crystal  symmetry  case  functional  remark  result  experiment
Mg2CrCo3S8  R-3m, no. 166  -  BEEF-vdW  not the ground state  calculated widest band gap in the vicinity of the Fermi level 0.598 eV; calculated gap between the highest occupied and lowest unoccupied levels 0.598 eV  -
FeRh4ZnSnPb  I-4m2  -  DFT-r2SCAN  -  mean density of states in a window of roughly ±0.4 eV centred on EF 0.472 states/eV per atom; spin polarization ratio near the Fermi energy -41.93 %; highest phonon frequency at q = 0 for the cell used in the calculation 222.2 cm-1; largest local spin magnetic moment μ_spin 3.419 μB; mixing enthalpy with respect to P4/mmm FeRh4ZnPb2 and P4/mmm FeRh4ZnSn2 1.966 meV/atom  -
MgPb6S7  C2/m, no. 12  -  DFT-HSE06  -  E_f -0.7 eV/atom  -
AgAlS2  P3m1, no. 156  -  DFT-PBEsol  -  average volume per atom 18 Å³/atom  volume = 18.14 Å³/atom (diffraction)
PdAu3Al4  Cc  -  DFT-PBEsol  -  average volume per atom 17 Å³/atom  -
(100) Ag2ZnSiO4 surface  I-4, no. 82  12.4 Å film  DFT-PBEsol  -  electron affinity 5.8 eV  -
(110) Heusler MgPd2Sb surface  -  11.4 Å film  DFT-HSE06  -  mean density of states in a window of roughly ±0.2 eV centred on EF 0.310 states/eV per atom  -
Ti2Sn2S5Se3  Cm, no. 8  P substitutional on S (site 3 of 4), 1 in 10  DFT-HSE06  doubtful: it includes the strain energy of another functional's geometry  substitution energy E_sub 2.3 eV  -